DFT results

Within r2SCAN meta-GGA, Mn5Pt4Au in P4/mmm (remark: not the ground state) is found to have a volume of 15.3 Å^3/atom. Within HSE06 hybrid DFT, PbZnTe<sub>2</sub> in P3m1, no. 156 is found to have a volume of 36.7 Å^3/atom. MoF<sub>6</sub> in P-31m, no. 162 (at a pressure of 2 GPa) was studied in vdW-DF2, where its volume equals 13.2 Å^3/atom. In the lab, MoF6 (Pnma) at ambient pressure shows a volume of 14.84 Å³/atom (diffraction). Na<sub>3</sub>InCl<sub>6</sub> in R3, no. 146 (at a pressure of 4 GPa) was studied in r2SCAN meta-GGA, where its volume equals 22.2 Å^3/atom.